Computed values

ordered Si₀.₅Ge₀.₅ (P3m1, #156), ε_biax = +4.5% in the (0001) plane; rVV10+SOC (remark: without LO-TO splitting); top optical phonon 369 cm-1; vs expt.: Si0.5Ge0.5 (diamond-type random alloy, Fd-3m): highest zone-centre phonon 490 cm⁻¹ (film, 300 K, Raman scattering)
BaBe2Sb2 (I4/mmm); MACE-MPA-0 (machine-learned potential) (remark: without LO-TO splitting); top optical phonon 439 cm-1
In₄AsBi₃ (R3m, #160); DFT-PBEsol (remark: without LO-TO splitting); top optical phonon 192 cm-1
HfPtNiAl (F4̄3m, #216); DFT-PBEsol (remark: without LO-TO splitting); top optical phonon 256 cm-1
B1 TiC, uniaxial strain ε = -0.75% along [001]; DFT (LDA) (remark: without LO-TO splitting); top optical phonon 575 cm-1
zinc-blende CdTe (F-43m); DFT (LDA) (remark: without LO-TO splitting); top optical phonon 154 cm-1; vs expt.: highest zone-centre phonon 141 cm⁻¹ (Raman scattering)
ordered VW₀.₅Mo₀.₅ (Fm3̄m, #225), at a pressure of 6 GPa; HSEsol (remark: without LO-TO splitting); top optical phonon 320 cm-1
Ti₅Ga (Cmmm, #65); DFT-PBEsol (remark: without LO-TO splitting); top optical phonon 258 cm-1